{"formula": "Li1 S1", "sg": "I4/mmm", "xc": "PET-OMat-S (machine-learned potential)", "mean atomic volume [Å^3/atom]": 21}
{"formula": "As1 La1 Sb1", "sg": "P4/nmm", "xc": "PBEsol", "mean atomic volume [Å^3/atom]": 26}
{"formula": "BeAg2SiTe4", "sg": "I-42m", "xc": "SCAN0", "mean atomic volume [Å^3/atom]": 28}
{"formula": "Co3 Nb1 Ru1 Ta1", "sg": "R3m", "xc": "PBEsol", "mean atomic volume [Å^3/atom]": 13}
{"formula": "Nd2Cu2Cd", "sg": "Immm", "xc": "PET-OMat-S (machine-learned potential)", "mean atomic volume [Å^3/atom]": 23}
{"formula": "C4 N5 S3", "sg": "P-1", "case": "at 4 GPa", "expt.": "C4 N5 S3 (P-1) at ambient pressure: volume = 14.26 Å³/atom (293 K, diffraction)", "xc": "rVV10", "mean atomic volume [Å^3/atom]": 12}
{"formula": "Ba2 Bi2 O5", "sg": "P21/c", "case": "at 1.5 GPa", "xc": "PBEsol", "mean atomic volume [Å^3/atom]": 18}
{"formula": "Al1 Y1", "sg": "Cmcm", "xc": "WC", "mean atomic volume [Å^3/atom]": 24}
{"formula": "Nb1 S4 Zr1", "sg": "P2/m", "xc": "optB88-vdW", "mean atomic volume [Å^3/atom]": 21}
{"formula": "Hg2 Se1 Te5 Zn4", "sg": "P3m1", "xc": "HSE12s", "mean atomic volume [Å^3/atom]": 30}
{"formula": "B2 Cu2 S3 Se1", "sg": "P1", "case": "C2 order with 50% unlike pairs", "xc": "HSE06", "mean atomic volume [Å^3/atom]": 15}
{"formula": "Al5 Ni2 Rh2 Si3", "sg": "Fmm2", "xc": "PET-OMat-S (machine-learned potential)", "mean atomic volume [Å^3/atom]": 15}
{"formula": "zircon-type LuVO4", "sg": "I41/amd", "expt.": "volume = 12.80 Å³/atom (298 K, diffraction)", "xc": "HSE06", "mean atomic volume [Å^3/atom]": 13}
{"formula": "As1 Bi1 K6", "sg": "P-6m2", "xc": "WC", "mean atomic volume [Å^3/atom]": 40}
{"formula": "wurtzite InN", "sg": "P63mc", "case": "+0.75% biaxial strain in the (0001) plane", "expt.": "unstrained InN (P63mc): volume = 15.39 Å³/atom (diffraction)", "xc": "PET-OMat-S (machine-learned potential)", "mean atomic volume [Å^3/atom]": 16}
{"formula": "Fe10Ga5Sn", "sg": "Immm", "xc": "PBEsol", "mean atomic volume [Å^3/atom]": 12}
{"formula": "Ca2TeF2", "sg": "P-3m1", "case": "-1% biaxial strain in the (11-20) plane", "xc": "MACE-MPA-0 (machine-learned potential)", "mean atomic volume [Å^3/atom]": 21}
{"formula": "Ag1 Ta3", "sg": "Pm-3n", "xc": "r²SCAN+rVV10", "mean atomic volume [Å^3/atom]": 18}
{"formula": "Rb3 Ta1 Te4", "sg": "I-43m", "case": "+3.6% biaxial strain in the (001) plane", "xc": "r2SCAN", "mean atomic volume [Å^3/atom]": 46}
{"formula": "3R-NbS2", "sg": "R3m", "xc": "optPBE-vdW", "mean atomic volume [Å^3/atom]": 20}
{"formula": "Au2 Bi1 In1", "sg": "P4/mmm", "case": "-0.75% uniaxial strain along [100]", "xc": "r2SCAN", "mean atomic volume [Å^3/atom]": 24}
{"formula": "Ge1 Si13", "sg": "Cm", "case": "at 0.5 GPa", "xc": "GFN1-xTB (tight binding)", "mean atomic volume [Å^3/atom]": 22}
{"formula": "Cd1 Pb1 S6 Sn4", "sg": "P2/m", "case": "at 8 GPa", "xc": "MACE-MPA-0 (machine-learned potential)", "mean atomic volume [Å^3/atom]": 22}
{"formula": "Co1 Pd1", "sg": "P4/nmm", "xc": "PBEsol", "mean atomic volume [Å^3/atom]": 13}